DFT-PBEsol run on GeSi3(010) surface (Pmc21), 6.7 Å thick hydrogen-passivated film finished: electron affinity = 3.59 eV
HSE06@PBE run on WS2 (P63/mmc), sheet, 1 layer finished: electron affinity = 3.41 eV [experimental value: WS2 (R3m): electron affinity 3.62 eV (film, 1 layer, inverse photoemission with UPS)]
DFT-PBE run on Ge2BiSbTe5(010) surface (Cm), slab thickness = 6.2 Å finished: electron affinity = 3.77 eV
r²SCAN+rVV10 run on GeSb2SeTe3 (R3m), sheet, 2-layer (remark: doubtful) finished: electron affinity = 4.04 eV
TPSS run on beta-Si3N4 (P63/m), (0001) surface, 7.3 Å film finished: electron affinity = 3.71 eV [experimental value: Si3N4 (amorphous): electron affinity 2.1 eV]
revTPSS run on GaAl2N3, (010) film, about 14 Å thick ({110} on the underlying cubic axes), with In for the outermost Al finished: electron affinity = 4.14 eV
DFT-r2SCAN run on ScP(11-20) surface (P63/mmc), slab thickness = 7.4 Å finished: electron affinity = 4.18 eV
PBE+D3(BJ) run on In2SeS (P3m1), sheet, 2-layer finished: electron affinity = 4.49 eV
DFT-HSE06 run on Ge-III(001) surface, 7.2 Å thick hydrogen-passivated film finished: electron affinity = 3.45 eV
DFT-r2SCAN run on Ge2SSe, neutral sulfur vacancy (V(S)) in a sheet, 32-atom simulation cell finished: electron affinity = 3.80 eV
DFT-PBE run on GeSiN2O(010) surface (Cc), slab thickness = 11.4 Å finished: electron affinity = 4.24 eV
HSE03 run on Tl3Br2I (P-6m2), (11-20) surface, 6.8 Å film finished: electron affinity = 2.87 eV
PBE+D3(BJ) run on Mg2Ge3O8(100) surface (C2/m), slab thickness = 14.6 Å finished: electron affinity = 2.31 eV
DFT-PBEsol run on As2SSe2, sheet (remark: doubtful) finished: electron affinity = 4.30 eV
DFT-HSE06 run on Os2P2NCl(010) surface (Pc), slab thickness = 16.8 Å finished: electron affinity = 5.23 eV
PBE+D3 run on Janus SnSSe (P3m1), sheet, 1 layer (remark: doubtful) finished: electron affinity = 5.10 eV